Simulation summary

1. tungsten zirconium titanium silicide WZr$_{2}$TiSi$_{4}$ [Pm], in the HfZr$_{2}$TiSi$_{4}$ lattice: r²SCAN DOS near E$_{F}$ (about ±0.2 eV) 0.523 states/eV per atom
2. magnesium zirconium oxide Mg$_{2}$ZrO$_{4}$ [Fd$\bar{3}$m]: MACE-MPA-0 (machine-learned potential) ΔE$_{f}$ -3.1 eV per atom
3. ZrSiO$_{4}$ [F$\bar{4}$3m]: PBEsol lattice parameter along the a axis 8.246 Å, crystallographic density D$_{x}$ 2.171 g/cc, average nearest-neighbor distance 1.681 Å; vs measured: ZrSiO4 (zircon, I41/amd): density 4.68 g/cm³ (298 K, approximate)
4. ordered Sn$_{0.2}$Si$_{0.3}$Ge$_{0.5}$ [I$\bar{4}$m2], -2.4% strain along the [110] axis, no transverse cell relaxation: GFN1-xTB (tight binding) ΔE vs. the undeformed cell 4.868 meV per atom, longitudinal stress in uniaxial tension (+) or compression (−) -2.649 GPa
5. InNbS3, sheet, +1.5% biaxial strain in its plane: LDA (remark: doubtful) workfunction 4.5 eV
6. indium gallium oxide InGaO$_{3}$ [Cm]: PBEsol ΔE$_{f}$ -1.6 eV per atom
7. mercury iodide HgI$_{2}$, 2D sheet: HSE06@PBE computed smallest direct gap 2.823 eV
8. MoReS$_{3}$Se [P3m1], +1.2% (0001) biaxial strain: PBE magnetic moment per atom 0.1 Bohr magnetons per atom
9. nickel gold antimonide Ni$_{2}$AuSb [Fm$\bar{3}$m]: revPBE mean atomic volume 15 Å³ per atom
10. palladium platinum sulfide PdPtS$_{2}$ [Pmm2]: PBEsol (remark: doubtful: it includes the strain energy of another functional's geometry) ΔE$_{f}$ -0.4 eV per atom
11. MgZnO2 [Cmmm], +1.6% biaxial strain in the (001) plane, other dimensions held: PBE+D3 (remark: without LO-TO splitting) highest optical phonon frequency at Γ 575 cm-1
12. indium gallium aluminum phosphide InGa$_{3}$Al$_{3}$P$_{7}$ [Cm]: PBEsol hole effective mass (harmonic mean over directions) 0.286 m₀
13. SrFeO2 [P4/mmm], on the lattice of CaFeO2: PBE average nearest-neighbor distance 2.074 Å, average nearest-neighbor distance at the 8-coordinate Sr site 2.509 Å
14. ordered AlSe$_{0.5}$S$_{0.5}$ [R3m], P = 3 GPa: PBE+D3(BJ) average electron effective mass 0.41 m₀
15. La-Ag compound LaAg$_{2}$ [P6/mmm], in the LaCu$_{2}$ lattice: PBEsol (remark: without LO-TO splitting) highest optical phonon frequency at Γ 275 cm-1
16. ordered CdSe$_{0.5}$Te$_{0.5}$ [P3m1]: PET-MAD-S 1.6 (machine-learned potential) relative energy vs. the P$\bar{3}$m1 polymorph -132.1 meV per atom
17. HfSnS$_{3}$Se [Cm], -2% (001) biaxial strain: PBE+D3(BJ) longest S–neighbour distance in the first coordination sphere 2.680 Å, strain component in the direction normal to (001) 1.199 %
18. potassium cerium cobalt oxide KCeCo$_{2}$O$_{6}$ [P4/mmm]: PBEsol ΔE$_{f}$ -1.8 eV per atom
19. AlH3 [R-3c], at 3 GPa: HSE06@PBE computed band-gap energy 3.8 eV; vs measured: AlH3 (R-3c) at ambient pressure: optical gap 3.72 eV (powder, UV-vis diffuse reflectance absorption edge)
20. Pt-Cu-Al compound Pt$_{2}$CuAl$_{6}$ [I4/mmm], +1.5% (001) biaxial strain: MACE-MPA-0 (machine-learned potential) lowest optical phonon frequency at Γ (imaginary shown as negative) 78.88 cm-1
21. SnCdGe$_{2}$N$_{4}$ [Cm], in the SnZnGe$_{2}$N$_{4}$ lattice: LDA computed band-gap energy 0.2 eV
22. cubic Laves phase ScAl$_{2}$, P = 10 GPa: PET-OMAD-S (machine-learned potential) (remark: without LO-TO splitting) highest optical phonon frequency at Γ 549 cm-1
23. strontium cadmium fluoride SrCdF$_{4}$ [R$\bar{3}$m]: PBEsol lattice parameter along the a axis 3.957 Å, cell parameter along the c axis 19.24 Å, crystallographic density D$_{x}$ 5.269 g/cc, average nearest-neighbor distance 2.365 Å, shortest Sr–neighbor distance in the first coordination shell 2.452 Å, longest Sr–neighbour distance in the first coordination sphere 2.496 Å
24. CsCl-type TlBr [Pm$\bar{3}$m]: RPBE computed band-gap energy 1.8 eV; vs measured: band gap 2.68 eV (CsCl type)